PET-OMat-S (machine-learned potential) gives trigonal Si2CGe (space group P3m1) ((0001) in-plane biaxial strain of +1%) an atomic volume of 15.6 Å³/atom. r²SCAN gives monoclinic Ga2PAs (space group Cm) an atomic volume of 21.4 Å³/atom. r2SCAN+D3(BJ) predicts that trigonal NbPtSSe3 (space group P3m1) has an atomic volume of 21.5 Å³/atom. PET-MAD-S 1.6 (machine-learned potential) predicts that rhombohedral Li2GeWTe6 (space group R3) has an atomic volume of 26.6 Å³/atom. PBEsol predicts that RuMoCN (space group P-6m2) (at 2 GPa) has an atomic volume of 9.8 Å³/atom. PBEsol predicts that orthorhombic FeCo2NiB2 (space group Fmm2) ((100) in-plane biaxial strain of -3%) has an atomic volume of 8.3 Å³/atom. r²SCAN gives trigonal TiO2 (space group P3_121) (uniaxial [11-20] strain of -0.5%) an atomic volume of 19.7 Å³/atom. When unstrained TiO2 (P42/mnm) is measured, the volume is 10.41 Å³/atom (diffraction). PBEsol predicts that Ru2Co2NiSi10 (space group R3m) (+1% biaxial strain in the (0001) plane) has an atomic volume of 13.6 Å³/atom. PBEsol gives tetragonal Li2TaNbO6 (space group I4mm) ((001) in-plane biaxial strain of -0.75%) an atomic volume of 12.2 Å³/atom. MACE-MPA-0 (machine-learned potential) gives Ca3PbSe4 (space group Pmmm) an atomic volume of 27.7 Å³/atom. PBE gives hexagonal TaWAl (space group P-6m2) an atomic volume of 17.0 Å³/atom. PET-OMAD-S (machine-learned potential) predicts that trigonal Cd5MgS5Se (space group P3m1) has an atomic volume of 24.9 Å³/atom. r²SCAN predicts that orthorhombic TiCoSi4 (space group Amm2) has an atomic volume of 12.9 Å³/atom. RPBE predicts that CdHgS2 (space group P-4m2) has an atomic volume of 27.7 Å³/atom. PET-MAD-S 1.6+D3(BJ) (machine-learned potential) predicts that tetragonal RuSn2 (space group P4_2/mnm) has an atomic volume of 23.3 Å³/atom. Experimentally, RuSn2 (I4/mcm) has a volume of 19.37 Å³/atom (diffraction). PBE predicts that KBi2 (space group Fd-3m) has an atomic volume of 37.1 Å³/atom.